Cd3Hg2ZnS6 in P3m1
functional: DFT-r2SCAN
calculated widest gap near the Fermi level: 0.698 eV
calculated gap between filled and empty levels: 0.698 eV

ordered Mg0.875Zn0.125O in P4/mmm
functional: MN15
calculated widest gap near the Fermi level: 7.088 eV
calculated gap between filled and empty levels: 7.088 eV

Ruddlesden-Popper strontium orthotitanate
functional: r2SCAN+rVV10
calculated widest gap near the Fermi level: 2.447 eV
calculated gap between filled and empty levels: 2.447 eV
experiment: band gap = 3.33 eV (Ruddlesden-Popper n=1 layered perovskite, tetragonal, powder, UV-Vis diffuse reflectance)

germanium carbide in P63/mmc
functional: evGW0@PBEsol
calculated widest gap near the Fermi level: 0.356 eV
calculated gap between filled and empty levels: 0.356 eV

AsCaP2 in P-1
functional: DFT-HSE06
calculated widest gap near the Fermi level: 0.389 eV
calculated gap between filled and empty levels: 0.389 eV

aluminum arsenide in P42/mnm, Si(As) defect, 1/16 substitution
functional: DFT-HSE06
calculated widest gap near the Fermi level: 1.677 eV
calculated gap between filled and empty levels: 0.000 eV
experiment: undoped AlAs (zinc blende, F-43m): band gap = 2.2 eV (300 K)

Fe-langasite Ba3Fe3O14Si2Ta, Ta(Si)^{×} defect, 46-atom simulation cell
functional: DFT-PBEsol
remark: not the ground state
calculated widest gap near the Fermi level: 0.765 eV
calculated gap between filled and empty levels: 0.000 eV

H2IRbSe in Pmma, Na(Rb) defect, 1/8 substitution
functional: DFT-r2SCAN
calculated widest gap near the Fermi level: 4.071 eV
calculated gap between filled and empty levels: 4.071 eV

Ba3Hf2O9Zr in P-3m1, Vac(O)^{×} defect (next to 1 Hf and 1 Zr), 45-atom simulation cell
functional: DFT-HSE06
calculated widest gap near the Fermi level: 3.570 eV
calculated gap between filled and empty levels: 1.332 eV

WMoSeTe3 in Pmm2, neutral Te vacancy (site 3 of 3), 24-atom cell
functional: r2SCAN+rVV10
calculated widest gap near the Fermi level: 0.346 eV
calculated gap between filled and empty levels: 0.346 eV

MgGeSn2O6 in R3, Pb substituting for Sn (site 2 of 2), 1 in 8
functional: r2SCAN0
calculated widest gap near the Fermi level: 2.901 eV
calculated gap between filled and empty levels: 2.901 eV

AsCdPSn in I212121
functional: DFT-r2SCAN
calculated widest gap near the Fermi level: 0.362 eV
calculated gap between filled and empty levels: 0.362 eV